Pd2GeSb (Pmc2_1, #26) was studied in PET-OMAD-S (machine-learned potential), where its lowest optical phonon at the zone centre (negative if imaginary) equals 68.91 cm⁻¹.

Zr4HfRu (P4/mmm) was studied in PET-MAD-S 1.6 (machine-learned potential), where its lowest optical phonon at the zone centre (negative if imaginary) equals 67.92 cm⁻¹.

Within PBEsol+SOC, HfNb2V3N6 (P312, #149) is found to have a density of states within about 0.4 eV of the Fermi level of 0.451 states/eV per atom, a largest spin moment on one atom of 0.572 μB and a largest orbital moment on one atom, in size of 0.019 μB.

t-hafnium(IV) oxide (-2.4% equibiaxial strain in (100)) was studied in r2SCAN meta-GGA, where its calculated smallest direct gap equals 5.212 eV. In experiments on unstrained HfO2 (monoclinic, P21/c), the smallest direct gap is 5.61 eV (powder, 300 K, diffuse reflectance).